DFT results

Compound & Symmetry & Functional & Volume per atom [Å³ per atom] & expt. \\
\hline
monoclinic ordered Ba1.5Sr0.5NF & Cm, #8 & r2SCAN & 21.9 & - \\
Sr3LaP3 & P213 & r2SCAN+rVV10 & 27.6 & - \\
rhombohedral Ba3LaInS6 & R-3c, #167 & r2SCAN+rVV10 & 27.4 & - \\
rhombohedral Ba4Ir3TaO12 & R-3m, #166 & r2SCAN & 13.8 & - \\
Li6PS5I & Cc & r2SCAN & 20.1 & - \\
monoclinic IrSbP & P2_1/c, #14 & r2SCAN & 18.6 & - \\
Ca2NCl & R-3m & r2SCAN & 18.9 & - \\
monoclinic SrCoTeO6 & C2, #5 & r2SCAN+U & 13.3 & - \\
rhombohedral lanthanum chromium borate (LaCr3(BO3)4) & R32, #155 & r2SCAN+U & 10.0 & - \\
ZnMnO3 & R-3 & r2SCAN+U & 9.8 & - \\
rhombohedral ordered Sr0.5Ca0.5S & R-3m, #166 & r2SCAN+rVV10 & 25.0 & - \\
monoclinic Fe(H2PO4)2·2H2O & P2_1/c, #14 & r2SCAN+U+rVV10 & 8.9 & - \\
tetragonal LaAgOSe & P4/nmm, #129 & r2SCAN & 20.1 & - \\
tetragonal plutonium oxychloride (PuOCl) & P4/nmm, #129 & r2SCAN & 18.4 & volume 18.22 Å³/atom (diffraction) \\
Sr2ScNbO6 & C2/m & r2SCAN & 13.1 & - \\
monoclinic Ba3TaO6 & C2/m, #12 & r2SCAN & 17.5 & - \\
monoclinic InTeBr & P2_1/c, #14 & r2SCAN+rVV10 & 34.7 & volume 34.31 Å³/atom (diffraction) \\
monoclinic ordered Sc2Te2.5Se0.5 & C2/m, #12 & r2SCAN+rVV10 & 28.5 & - \\
BaSnTeO6 & P312 & r2SCAN & 15.9 & - \\
rhombohedral BiGaO3 & R3c, #161 & r2SCAN & 12.1 & - \\
trigonal BaCd2P2 & P-3m1, #164 & r2SCAN+rVV10 & 25.3 & - \\
Ca2BiCrO6 & Cmc21 & r2SCAN+U & 14.5 & - \\
orthorhombic CdC2H3PO3·H2O & Pmn2_1, #31 & r2SCAN+rVV10 & 10.0 & volume 11.08 Å³/atom (100 K, diffraction) \\
orthorhombic BaZn2As2 & - & r2SCAN & 23.2 & volume 23.19 Å³/atom (diffraction) \\